DFT results

When cupric molybdate-III (P-1) is calculated with HSE06 (remark: not the ground state), the volume is 11 Å³ per atom. Experimentally, it has a volume of 11.13 Å³/atom (diffraction).